{"formula": "CdO", "sg": "P6_3/m, #176", "xc": "LDA", "remark": "doubtful: the gap is so narrow that the bands may be crossed or inverted", "calculated minimum vertical band gap [eV]": 0.053, "measured": "CdO (rocksalt, Fm-3m): smallest direct gap 2.35 eV (direct optical gap)"}
{"formula": "Sb2S2Se", "sg": "R-3m", "case": "at 1 GPa", "xc": "r2SCANh", "calculated band-gap energy [eV]": 1.00, "measured": "Sb2S2Se (alloy, Pnma): band gap 1.42 eV (film, optical transmission)"}
{"formula": "LuAlO3", "sg": "P2_1/m, #11", "xc": "r2SCAN", "compression modulus [GPa]": 158}
{"formula": "Ge4Se3S", "sg": "Cm, #8", "xc": "PET-OMat-S (machine-learned potential)", "compression modulus [GPa]": 12}
{"formula": "MgCaScIn", "sg": "F-43m, #216", "xc": "HSE06", "remark": "without LO-TO splitting", "ω_max(Γ) [cm^-1]": 229}
{"formula": "Zr3TiPd2", "sg": "Amm2, #38", "xc": "HSE06", "calculated band-gap energy [eV]": 0.00}
{"formula": "Na2CuAg3Cl6", "sg": "C2, #5", "xc": "PBEsol", "remark": "doubtful: the cell and its end members may not have kept one structure", "CuAgCl2–NaAgCl2 mixing energy (P-4m2 endmembers as reference) [meV per atom]": -1.542}
{"formula": "Ca2ThTe2S2", "sg": "Cmmm, #65", "xc": "r2SCAN", "harmonic mean of the directional hole effective masses [m0]": 0.415, "highest Gamma-point phonon wavenumber of the calculated cell [cm^-1]": 254.6, "Ca2ThTe4–Ca2ThS4 mixing energy (Cmmm endmembers as reference) [meV per atom]": 47.31}